Computed values

r²SCAN+D3(BJ) predicts that O1-NiO2 (space group P-3m1) (+2.25% shear strain between [11-20] and [1-100]) (remark: doubtful) has a hole mass (harmonic mean over directions) of 3.417 m_e.
TPSS gives C10H24Cu2N4O8 (space group P-1) (at 2 GPa) (remark: not the ground state; doubtful) a hole mass (harmonic mean over directions) of 3.544 m_e.
HLE16 predicts that La2GeBr2 (space group P-3m1) (+2.25% shear strain between [1-100] and [11-20]) (remark: doubtful) has a hole mass (harmonic mean over directions) of 2.829 m_e.
GLLB-SC gives SrPbH2O2ClBr (space group P3m1) (+1.6% uniaxial strain along [11-20]) a hole mass (harmonic mean over directions) of 2.132 m_e.
vdW-DF2 predicts that orthorhombic GeS (space group Pnma) (+5.4% shear strain between [100] and [010]) has a hole mass (harmonic mean over directions) of 3.567 m_e, an energy relative to the unstrained cell of 1.433 meV/atom and a shear stress of 0.332 GPa. In the lab, unstrained GeS (orthorhombic layered, Pnma) shows a hole mass of 2.44 m_e (along c, 77 K, ARPES).
MVS gives C28H14O6 (space group P2_1/c) (at 4 GPa) a hole mass (harmonic mean over directions) of 1.865 m_e.
LDA predicts that Li2InGaSe4 (space group I-42m) has a hole mass (harmonic mean over directions) of 0.236 m_e, a shear modulus (Hill average) of 16.19 GPa, a Young's modulus (Hill average) of 40.60 GPa, a Poisson's ratio (Hill average) of 0.254 and a longitudinal speed of sound in a polycrystal of 3.211 km/s.
SG4 predicts that BaMg3Ge8O20 (space group Pm) (remark: doubtful) has a hole mass (harmonic mean over directions) of 2.647 m_e.
EV93 gives Xe (space group P6_3/mmc) (at 1.5 GPa) a hole mass (harmonic mean over directions) of 1.398 m_e.
PBEsol predicts that a 2D slab of Pb2SSe (+1.6% biaxial strain in its plane) (remark: doubtful) has a hole mass (harmonic mean over directions) of 0.205 m_e.
MGGAC gives KAg2PSe4 (space group I222) a hole mass (harmonic mean over directions) of 0.413 m_e.
TASK predicts that YNi2TaO6 (space group R3) (remark: doubtful) has a hole mass (harmonic mean over directions) of 7.532 m_e.
r2SCAN gives MnGe2O5 (space group P-1) (remark: not the ground state; doubtful) a hole mass (harmonic mean over directions) of 4.167 m_e.
HSE06 predicts that KLiCrO4 (space group I-4) (+2% biaxial strain in the (001) plane, other dimensions held) (remark: doubtful) has a hole mass (harmonic mean over directions) of 5.993 m_e.
PBEsol predicts that BaGa2Se4 (space group Cccm) (+1.5% biaxial strain in the (010) plane) has a hole mass (harmonic mean over directions) of 0.564 m_e, an energy relative to the unstrained cell of 2.358 meV/atom and a mean in-plane stress, positive in tension of 0.898 GPa.
LDA predicts that CdGa2O4 spinel (at 4 GPa) (remark: doubtful) has a hole mass (harmonic mean over directions) of 1.335 m_e.
HSE06+D3 predicts that Cl (space group Cmce) (remark: doubtful) has a hole mass (harmonic mean over directions) of 2.509 m_e.
LAK gives TaVO5 (space group Pmc21) (+4.5% biaxial strain in the (001) plane, other dimensions held) (remark: doubtful) a hole mass (harmonic mean over directions) of 5.489 m_e.
LDA predicts that PbIn2SnO6 (space group R-3) (at 1.5 GPa) (remark: doubtful) has a hole mass (harmonic mean over directions) of 1.621 m_e.
GLLB-SC gives MgSnCl6 (space group R-3) a hole mass (harmonic mean over directions) of 1.219 m_e.
PBEsol predicts that Cd3Hg2S5 (space group Imm2) (-0.75% biaxial strain in the (001) plane) (remark: doubtful: the gap is so narrow that the bands may be inverted) has a hole mass (harmonic mean over directions) of 0.116 m_e.
PBEsol gives CsK3S2 (space group Ibam) (remark: doubtful) a hole mass (harmonic mean over directions) of 3.767 m_e.
SCAN+rVV10 predicts that BiAsS4 (space group I-4) (remark: doubtful: it relaxed to a cell whose proportions differ from the given one's by over 8%) has a hole mass (harmonic mean over directions) of 0.642 m_e.
PBEsol predicts that FrKLuAgCl6 (space group F-43m) has a hole mass (harmonic mean over directions) of 0.791 m_e and a median energy of the optical transitions of 8.533 eV.
r2SCAN gives BeCdHgSe3 (space group P3m1) a hole mass (harmonic mean over directions) of 0.218 m_e, a shear modulus (Hill average) of 16.79 GPa, a Young's modulus (Hill average) of 45.76 GPa, an elastic constant C11 of 71.15 GPa and an elastic constant C12 of 42.56 GPa.
MGGAC predicts that RbLiTeBr4Cl2 (space group C2) (remark: doubtful) has a hole mass (harmonic mean over directions) of 4.209 m_e.
TASK predicts that Cu2CdSiSSe3 (space group Cm) has a hole mass (harmonic mean over directions) of 0.544 m_e.
optB88-vdW predicts that Y6ScInN8 (space group P2/m) has a hole mass (harmonic mean over directions) of 0.453 m_e.
LDA+U gives C5FeO5 (space group C2/c) (at 1 GPa) (remark: doubtful) a hole mass (harmonic mean over directions) of 5.221 m_e.
LDA gives In2SeS (space group P2/m) a hole mass (harmonic mean over directions) of 0.271 m_e.
HSE06 gives NaCN (space group Cc) (at 0.5 GPa) (remark: doubtful) a hole mass (harmonic mean over directions) of 3.604 m_e.
r2SCAN gives BiIrF6 (space group R-3) a hole mass (harmonic mean over directions) of 2.644 m_e.